Computed values

crystal  space group  system  theory  V/N [Å³/atom]  lab value
Al4 In2 N3 Sb3  P3m1, No. 156  -  N12  18  -
Ti-Rh-Pt-Cu compound TiRhPtCu  Pmmm, No. 47  at 6 GPa  r2SCAN meta-GGA  13  -
magnesium cadmium zinc telluride MgCdZn₄Te₆  Cm, No. 8  -  HSE06 hybrid DFT  31  -
Al4 As4 Ga1 P1  R3m, No. 160  -  GFN1-xTB (tight binding)  22  -
Nb-W-Mo compound Nb₂WMo₄  Fmm2, No. 42  -  PET-OMAD-S (machine-learned potential)  16  -
Ca-In compound Ca₂In  Pnma, No. 62  -  optB88-vdW  31  volume 32.53 Å³/atom (diffraction)
barium strontium zirconium oxide BaSr₃Zr₄O₁₂  P4̄2m, No. 111  +0.5% biaxial strain in the (001) plane  PET-OMAD-S (machine-learned potential)  14  -
titanium cobalt silicide Ti₅CoSi₂  P4̄m2, No. 115  -  optB86b-vdW  14  -